First-principles data

r²SCAN run on Pd4Nd8PbBa3O20 [#30] finished: atomic volume = 15.1 Å^3/atom
r²SCAN+rVV10 run on La2BaC6 [#69] finished: atomic volume = 19.1 Å^3/atom
r²SCAN run on Al4CaSr [#216] finished: atomic volume = 22.4 Å^3/atom
GGA-PBE run on LaPt [Cmcm] finished: atomic volume = 25.6 Å^3/atom
r²SCAN+rVV10 run on TaO(PO4) [P4/n] finished: atomic volume = 11.6 Å^3/atom; vs measured: TaO(PO4) (P21/c): volume = 14.08 Å³/atom (diffraction)
r²SCAN run on YNi2Ge2 [I4/mmm] finished: atomic volume = 15.9 Å^3/atom
GGA-PBE run on inverse perovskite InLa3N finished: atomic volume = 27.2 Å^3/atom; vs measured: volume = 26.96 Å³/atom (diffraction)
r²SCAN run on TaIrSr2O6 [#12] finished: atomic volume = 12.6 Å^3/atom
r²SCAN+rVV10 run on MoVNaO6 [#11] finished: atomic volume = 12.7 Å^3/atom
r²SCAN+rVV10 run on Ag4BaS3 [#166] finished: atomic volume = 22.1 Å^3/atom
HSE06+D3 run on LiIn(IO3)4 [P-1] finished: atomic volume = 14.6 Å^3/atom
r²SCAN+rVV10 run on AgYSe2 [#19] finished: atomic volume = 24.5 Å^3/atom
r²SCAN run on Pd7Rh6Ac4 [#229] finished: atomic volume = 19.5 Å^3/atom
r²SCAN run on AlCuAcSi2 [#107] finished: atomic volume = 19.5 Å^3/atom
r²SCAN run on ScPS [#63] finished: atomic volume = 18.8 Å^3/atom
r²SCAN+rVV10 run on BaSbS3 [P21/c] finished: atomic volume = 27.6 Å^3/atom
r²SCAN+rVV10 run on Rh2CdS4 [#227] finished: atomic volume = 18.8 Å^3/atom
vdW-DF-cx run on Ba3O5H4 [#166] finished: atomic volume = 15.8 Å^3/atom
r²SCAN run on Tc2SmB2 [#70] finished: atomic volume = 15.1 Å^3/atom
GGA-PBE run on RuLa3 [#62] finished: atomic volume = 31.0 Å^3/atom
r²SCAN run on Ni2MgAc2 [#127] finished: atomic volume = 25.0 Å^3/atom
r²SCAN run on high-temperature tetragonal NbO5P finished: atomic volume = 12.2 Å^3/atom; vs measured: NbO5P (P4/n): volume = 11.97 Å³/atom (298 K, diffraction)
HSE run on tistarite (Ti2O3) finished: atomic volume = 10.3 Å^3/atom; vs measured: volume = 10.53 Å³/atom (diffraction)
r²SCAN run on PdSr4O6 [#167] finished: atomic volume = 14.8 Å^3/atom